Computed values

[r2SCAN] Mg2Zn3O5 [I4/mmm], under biaxial strain of +2% in the (001) plane: orientation-averaged phonon thermal conductivity at 300 K = 10.15 W/m·K, lattice thermal conductivity perpendicular to the c axis at 300 K = 10.46 W/m·K, mean κ_lat of the monoisotopic crystal at T = 300 K = 10.25 W/m·K
[PET-OMat-S (machine-learned potential)] Mg3ZnO4 [P3m1], under biaxial strain of +0.75% in the (0001) plane: orientation-averaged phonon thermal conductivity at 300 K = 36.36 W/m·K, lattice thermal conductivity perpendicular to the c axis at 300 K = 44.67 W/m·K, lattice thermal conductivity parallel to c (300 K) = 19.75 W/m·K, mean κ_lat of the monoisotopic crystal at T = 300 K = 39.20 W/m·K
[r2SCAN] cubic indium nitride: orientation-averaged phonon thermal conductivity at 300 K = 118.1 W/m·K, mean κ_lat of the monoisotopic crystal at T = 300 K = 119.6 W/m·K; vs experiment: InN (P63mc): thermal conductivity = 1.2 W/(cm K)
[PET-OMAD-S (machine-learned potential)] HgCd3S4 [P-4m2]: orientation-averaged phonon thermal conductivity at 300 K = 2.746 W/m·K, lattice thermal conductivity perpendicular to the c axis at 300 K = 3.160 W/m·K, lattice thermal conductivity parallel to c (300 K) = 1.917 W/m·K, mean κ_lat of the monoisotopic crystal at T = 300 K = 2.799 W/m·K
[r2SCAN] Ga2Al3N5 [I4/mmm], at 8 GPa: orientation-averaged phonon thermal conductivity at 300 K = 33.99 W/m·K, lattice thermal conductivity perpendicular to the c axis at 300 K = 37.30 W/m·K, mean κ_lat of the monoisotopic crystal at T = 300 K = 34.30 W/m·K
[PET-MAD-S 1.6 (machine-learned potential)] Cd3SSe2 [P31m]: orientation-averaged phonon thermal conductivity at 300 K = 6.071 W/m·K, lattice thermal conductivity perpendicular to the c axis at 300 K = 5.880 W/m·K, lattice thermal conductivity parallel to c (300 K) = 6.452 W/m·K, mean κ_lat of the monoisotopic crystal at T = 300 K = 6.215 W/m·K
[PET-OMat-S (machine-learned potential)] HfZrO4 (HZO) [I-4m2]: orientation-averaged phonon thermal conductivity at 300 K = 13.69 W/m·K, lattice thermal conductivity perpendicular to the c axis at 300 K = 16.83 W/m·K, lattice thermal conductivity parallel to c (300 K) = 7.412 W/m·K, mean κ_lat of the monoisotopic crystal at T = 300 K = 13.78 W/m·K
[PET-OMAD-S (machine-learned potential)] Mg2ZnO3 [P-6m2], -1% biaxial strain in the (0001) plane: orientation-averaged phonon thermal conductivity at 300 K = 21.60 W/m·K, lattice thermal conductivity perpendicular to the c axis at 300 K = 18.25 W/m·K, lattice thermal conductivity parallel to c (300 K) = 28.29 W/m·K, mean κ_lat of the monoisotopic crystal at T = 300 K = 22.41 W/m·K
[PBEsol] GaAs (gallium arsenide): orientation-averaged phonon thermal conductivity at 300 K = 36.87 W/m·K, mean κ_lat of the monoisotopic crystal at T = 300 K = 37.63 W/m·K; vs experiment: thermal conductivity = 0.44 W/(cm K) (zincblende, 300 K)
[PET-MAD-S 1.6 (machine-learned potential)] Cu3ScAl2O6 [C2/m]: orientation-averaged phonon thermal conductivity at 300 K = 24.31 W/m·K, mean κ_lat of the monoisotopic crystal at T = 300 K = 24.56 W/m·K
[PET-OMat-S+D3(BJ) (machine-learned potential)] Ca2NBr (calcium nitride bromide) [R-3m]: orientation-averaged phonon thermal conductivity at 300 K = 5.792 W/m·K, lattice thermal conductivity perpendicular to the c axis at 300 K = 6.692 W/m·K, lattice thermal conductivity parallel to c (300 K) = 3.991 W/m·K, mean κ_lat of the monoisotopic crystal at T = 300 K = 5.889 W/m·K
[r2SCAN] Na2BrCl [P4/mmm], 1 + 1 superlattice: orientation-averaged phonon thermal conductivity at 300 K = 2.427 W/m·K, lattice thermal conductivity perpendicular to the c axis at 300 K = 2.603 W/m·K, lattice thermal conductivity parallel to c (300 K) = 2.074 W/m·K, mean κ_lat of the monoisotopic crystal at T = 300 K = 2.438 W/m·K
[PET-MAD-S 1.6+D3(BJ) (machine-learned potential)] InAl2PAs2 [Imm2], at p = 2 GPa: orientation-averaged phonon thermal conductivity at 300 K = 26.07 W/m·K, mean κ_lat of the monoisotopic crystal at T = 300 K = 26.11 W/m·K
[PET-MAD-S 1.6 (machine-learned potential)] YVO4 (yttrium orthovanadate) [I41/amd]: orientation-averaged phonon thermal conductivity at 300 K = 9.105 W/m·K, lattice thermal conductivity perpendicular to the c axis at 300 K = 7.381 W/m·K, lattice thermal conductivity parallel to c (300 K) = 12.55 W/m·K, mean κ_lat of the monoisotopic crystal at T = 300 K = 9.119 W/m·K; vs experiment: thermal conductivity = 7 W/(m K) (single crystal, along a, undoped, approximate literature average), thermal conductivity = 8.9 W/(m K) (in the basal plane, 295 K, quasi-one-dimensional flash method), thermal conductivity = 12.1 W/(m K) (along c, 295 K, quasi-one-dimensional flash method)
[PET-OMAD-S (machine-learned potential)] In2GaN3 [Imm2]: orientation-averaged phonon thermal conductivity at 300 K = 57.12 W/m·K, mean κ_lat of the monoisotopic crystal at T = 300 K = 58.53 W/m·K
[r2SCAN] AgGaSSe [I212121] (remark: doubtful): orientation-averaged phonon thermal conductivity at 300 K = 0.760 W/m·K, mean κ_lat of the monoisotopic crystal at T = 300 K = 0.764 W/m·K